Calculations on orthorhombic Cu<sub>2</sub>InSn [Cmmm, no. 65] with r²SCAN yield a volume per atom of 17.7 Å³ per atom.

With GGA-PBEsol, we obtain for trigonal FeMnCo<sub>2</sub>Pt<sub>8</sub> [P-31m, no. 162] a volume per atom of 14.0 Å³ per atom.

With r²SCAN+D3(BJ), we obtain for trigonal TiSn<sub>3</sub>S<sub>8</sub> [P3m1, no. 156] a volume per atom of 22.2 Å³ per atom.

Calculations on monoclinic C<sub>4</sub>H<sub>2</sub>N<sub>2</sub>Se<sub>4</sub> [P2<sub>1</sub>/c, no. 14] (P = 4.5 GPa) with LDA yield a volume per atom of 12.3 Å³ per atom.

With PET-MAD-S 1.6 (machine-learned potential), we obtain for tetragonal Ru<sub>4</sub>CuGa<sub>5</sub> [P4/mmm, no. 123] a volume per atom of 13.4 Å³ per atom.

With PET-MAD-S 1.6+D3(BJ) (machine-learned potential), we obtain for C12H10Cl2HgN2O4 [P-1] (at 0.5 GPa) a volume per atom of 10.7 Å³ per atom. When C12H10Cl2HgN2O4 (P-1) at ambient pressure is measured, the volume is 11.63 Å³/atom (298 K, diffraction).

With r²SCAN, we obtain for trigonal Pb<sub>2</sub>H<sub>3</sub>Br [P-3m1, no. 164] a volume per atom of 17.9 Å³ per atom.

With GGA-PBEsol, we obtain for FeAg12In3 [P4/mmm] a volume per atom of 17.2 Å³ per atom.

With EAM (force field), we obtain for tetragonal NiAu<sub>2</sub> [I4/mmm, no. 139] a volume per atom of 15.1 Å³ per atom.

With MS2, we obtain for tetragonal ZrAgGe [P4/nmm, no. 129] a volume per atom of 18.0 Å³ per atom.

Calculations on WCrNi6 [Pmm2] with GGA-PBEsol yield a volume per atom of 11.0 Å³ per atom.

With r²SCAN, we obtain for rutile WO<sub>2</sub> (-1% isotropic strain within the (100) plane) a volume per atom of 11.0 Å³ per atom. When unstrained WO2 (P21/c) is measured, the volume is 11.09 Å³/atom (diffraction).

Calculations on monoclinic K<sub>2</sub>TiBr<sub>4</sub>I<sub>2</sub> [C2/m, no. 12] (P = 1.5 GPa) with HSE yield a volume per atom of 32.3 Å³ per atom.

With r²SCAN, we obtain for rhombohedral Ir<sub>2</sub>AgCu<sub>3</sub>Al<sub>2</sub> [R3m, no. 160] (-1% isotropic strain within the (0001) plane) a volume per atom of 13.2 Å³ per atom.

Calculations on trigonal In<sub>2</sub>Al<sub>4</sub>As<sub>3</sub>P<sub>3</sub> [P3m1, no. 156] with HSE yield a volume per atom of 23.3 Å³ per atom.

With GGA-PBEsol, we obtain for tetragonal La<sub>2</sub>Pd<sub>2</sub>Sn [P4/mbm, no. 127] a volume per atom of 23.8 Å³ per atom.

Calculations on TiO2(B) [C2/m] (+0.5% uniaxial strain along [100]) with rigid-ion Morse (force field) (remark: doubtful: it relaxed to a cell whose proportions differ from the given one's by over 8%) yield a volume per atom of 12.3 Å³ per atom. As measured, unstrained TiO2 (P42/mnm) has a volume of 10.39 Å³/atom (diffraction).

Calculations on tetragonal MnNi<sub>2</sub>InN [P4/mmm, no. 123] with MACE-MPA-0 (machine-learned potential) yield a volume per atom of 12.2 Å³ per atom.

Calculations on tetragonal Sr<sub>2</sub>Pt<sub>3</sub>Sb<sub>4</sub> [P-4m2, no. 115] with PET-OMat-S (machine-learned potential) yield a volume per atom of 26.3 Å³ per atom.

With rVV10, we obtain for triclinic C<sub>12</sub>H<sub>16</sub>NiO<sub>2</sub>S<sub>8</sub> [P-1, no. 2] a volume per atom of 12.1 Å³ per atom. Experiment gives it a volume of 12.35 Å³/atom (150 K, diffraction).

Calculations on BaTiRuO6 [P-31c] with GGA-PBEsol yield a volume per atom of 14.5 Å³ per atom.

Calculations on Sr3Pb3N2Bi2 [P-3m1] (at 2 GPa) with r²SCAN yield a volume per atom of 26.8 Å³ per atom.

With r²SCAN+D3(BJ), we obtain for C2H6Zn [P21/c] a volume per atom of 9.3 Å³ per atom. As measured, it has a volume of 10.61 Å³/atom (150 K, diffraction).

Calculations on orthorhombic InB<sub>3</sub>N<sub>4</sub> [Amm2, no. 38] (+1.5% isotropic strain within the (010) plane) with TPSS yield a volume per atom of 10.1 Å³ per atom.

With rev-vdW-DF2, we obtain for W2ReSSe5 [Cm] a volume per atom of 19.9 Å³ per atom.

With GGA-PBEsol, we obtain for Zr2Ta2NbCo [C2/m] a volume per atom of 18.1 Å³ per atom.

With LDA, we obtain for orthorhombic Pb<sub>2</sub>SnS<sub>3</sub> [Pmmn, no. 59] (+1% isotropic strain within the (001) plane) a volume per atom of 25.2 Å³ per atom.

Calculations on Ta3VC4 [Pm-3m] (+1.6% uniaxial strain along [001]) with r²SCAN yield a volume per atom of 10.8 Å³ per atom.

With GGA-PBEsol, we obtain for rhombohedral Ba<sub>2</sub>CdB<sub>2</sub>O<sub>6</sub> [R-3m, no. 166] a volume per atom of 13.4 Å³ per atom.

With r²SCAN, we obtain for cubic perovskite SrNbO<sub>3</sub> (P = 10 GPa) a volume per atom of 12.6 Å³ per atom. As measured, SrNbO3 (Pnma) at ambient pressure has a volume of 13.07 Å³/atom (diffraction).

Calculations on orthorhombic Ti<sub>3</sub>Rh<sub>2</sub>Cu<sub>2</sub>Al [Pmm2, no. 25] with BLYP yield a volume per atom of 15.5 Å³ per atom.

With GGA-PBEsol, we obtain for tetragonal Hf<sub>2</sub>RuPdBi<sub>2</sub> [I-42d, no. 122] a volume per atom of 21.5 Å³ per atom.